Calculated properties

| Compound | Symmetry | System | lab value | Theory | Remark | Result |
|---|---|---|---|---|---|---|
| lithium hexafluoroplumbate | P-31m | - | - | DFT (PBE) | - | cell volume per atom 12.0 A^3/atom |
| Ni9H | P-3m1 | - | - | DFT (r2SCAN) | the magnetic order is undecided | magnetic moment per atom 0.60 μB per atom |
| LiMnPO4·6H2O | R3 | - | - | r2SCAN+U+rVV10 | - | theoretical energy gap 4.09 eV |
| Sc4Mg3Cu2 | I4/mmm | non-spin-polarized | - | DFT (r2SCAN) | - | D_calc 3.42 g/cm^3; cohesive energy of the solid 3.32 eV per atom; Fermi-level density of states 0.52 per eV per atom |
| (SeCl3)(SO3Cl) | P-3 | - | - | r2SCAN+D4 | - | ΔHf -0.74 eV per atom |
| CaBe2N2 | P4/mbm | - | - | hybrid DFT (HSE06) | - | theoretical lowest direct bandgap 2.02 eV |
| Rh7Sb8 | C2/m | - | - | DFT (PBE) | - | ΔHf -0.43 eV per atom |
| KBCl4 | Cmc21 | - | - | DFT (PBE) | - | ΔHf -1.37 eV per atom |
| LiIn | Fd-3m | compare: mixture | volume 19.53 Å³/atom (diffraction) | RPBE | - | V0 (RPBE) 21.43 A^3/atom; energy of formation E_f at the RPBE level -0.246 eV per atom |
| LiIO3 | R-3 | - | LiIO3 (P42/n): volume 14.58 Å³/atom (diffraction) | r2SCAN+rVV10 | - | cell volume per atom 13.7 A^3/atom |
| PbFeF7 | C2/c | - | - | r2SCAN+U | - | cell volume per atom 13.5 A^3/atom |
| HfZnGeO | P4/nmm | - | - | hybrid DFT (HSE06) | - | cell volume per atom 14.7 A^3/atom |
| MgSn(BO3)2 | R-3 | - | volume 9.55 Å³/atom (diffraction) | DFT (PBE) | - | cell volume per atom 9.9 A^3/atom |
| LiRhPb6 | R-3 | - | - | DFT (r2SCAN) | - | magnetic moment per atom 0.00 μB per atom |
| KBiHf2O6 | R3 | - | - | hybrid DFT (HSE06) | - | theoretical lowest direct bandgap 4.79 eV |
| Sr3Fe2ScO8 | P4/mmm | - | - | DFT (r2SCAN) | - | D_calc 4.95 g/cm^3; cohesive energy of the solid 5.58 eV per atom; Fermi-level density of states 0.137 per eV per atom |